With DFT (r2SCAN), we obtain for Cs2LiAuF6 (I4/mmm) (remark: without LO-TO splitting) a highest-frequency Γ mode without LO–TO splitting of 595 cm^-1.
With DFT (PBEsol), we obtain for Ba2Zn2GeSn (P-6m2) (remark: doubtful) a room-temperature resistivity of 64.4 μΩ·cm.
With vdW-DF3-opt1, we obtain for SrGa2Bi (P4/mmm) (keeping the SrSn2Bi lattice) a lowest zone-center optical phonon frequency (negative if imaginary) of -59.36 cm^-1.
With DD-RSH-CAM+SOC, we obtain for RbZn2BO3Cl2 (R32) (at p = 3 GPa) a calculated energy band gap of 8.50 eV. In experiments on RbZn2BO3Cl2 (R32) at ambient pressure, the optical gap is 6.25 eV (UV absorption edge).
With DD-RSH-CAM, we obtain for ScInN2 (Pmmn) (at 6 GPa) a calculated energy band gap of 3.05 eV.
With DFT (r2SCAN), we obtain for TiRuCu (I4mm) an enthalpy of formation of -0.29 eV atom⁻¹.
Calculations on SrZn2PbTeSe3 (Pm) with DFT (LDA) yield an enthalpy of formation of -0.80 eV atom⁻¹.
With DD-RSH-CAM, we obtain for cubic barium titanate a calculated energy band gap of 4.17 eV. When BaTiO3 (Pm-3m) is measured, the band gap is 3.41 eV (thermal gap from high-temperature equilibrium conductivity (above 600 C), conductivity minimum vs PO2).
With r²SCAN+D3(BJ), we obtain for BSe (boron monoselenide) (R-3m) (+1% biaxial strain parallel to (0001)) a calculated energy band gap of 1.97 eV.
With DFT (r2SCAN), we obtain for CdAl4As4S (R3m) a volume per atom of 23.3 Å³/atom.
With hybrid DFT (HSE06), we obtain for LiCo2P2 (I4/mmm) (keeping the MgCo2P2 lattice) a calculated energy band gap of 0.00 eV.
With DFT (PBEsol), we obtain for Nb2CuSi2 (Immm) a bulk elastic modulus of 199 GPa.